Simulation summary

According to r2SCAN, Ni2Ga2Sn (P-3m1) (-1.5% biaxial strain in the (0001) plane) has a computed band gap of 0.00 eV.

According to PBEsol+DMFT, AgMnO₂ (C2/m) ((100) biaxial strain, ε = +2%) (remark: not the ground state) has a computed band gap of 1.56 eV. As measured, unstrained AgMnO2 (C2/m) has a band gap of 1.43 eV (powder, indirect optical transition).

According to DD-RSH-CAM, Cd₃ZnSe₃Te (Cm) (+1.5% strain applied along the [100] axis) has a computed band gap of 1.67 eV.

At the LC-ωPBE level, NaSnBr₃ (Cmc2₁) (+1.5% biaxial strain in (010), no Poisson relaxation) shows a computed band gap of 7.39 eV.

According to HSE06, CdHg₂ZnTe₃S (Pm) has a computed band gap of 0.38 eV.

At the WC level, Hf₃Ru₂Cu (P4/mmm) shows a computed band gap of 0.00 eV.

At the rev-vdW-DF2 level, Ga₅P₂As₂Sb (R3m) (P = 3 GPa) shows a computed band gap of 0.00 eV.

At the HSE06 level, Sr₃GeO₅ (P-43m) (P = 10 GPa) shows a computed band gap of 4.08 eV.

According to HSE06, Ge₂ZrTiO₈ (Imm2) has a computed band gap of 3.44 eV.

At the r2SCAN+SOC level, BaCaIr2N2 (P-4m2) shows a computed band gap of 0.00 eV.

According to PBEsol, SrCaMg₄Si₂Sn₂ (Amm2) has a computed band gap of 0.00 eV.

According to HSE06, Ba3ZnCdSb4 (Cm) has a computed band gap of 0.00 eV.

At the r2SCAN level, TeSe₃O₁₂ (P2) shows a computed band gap of 1.64 eV.

According to HSEsol, TiS3 (Cmcm) (-0.75% biaxial strain in the (010) plane) has a computed band gap of 0.91 eV. Experiment gives unstrained TiS3 (P21/m) a band gap of 1.3 eV.

At the HSE06 level, Ga₃AlSb₃As (Pm) shows a computed band gap of 0.25 eV.

At the PBEsol level, BaCaAu2Zn2 (C2/m) shows a computed band gap of 0.00 eV.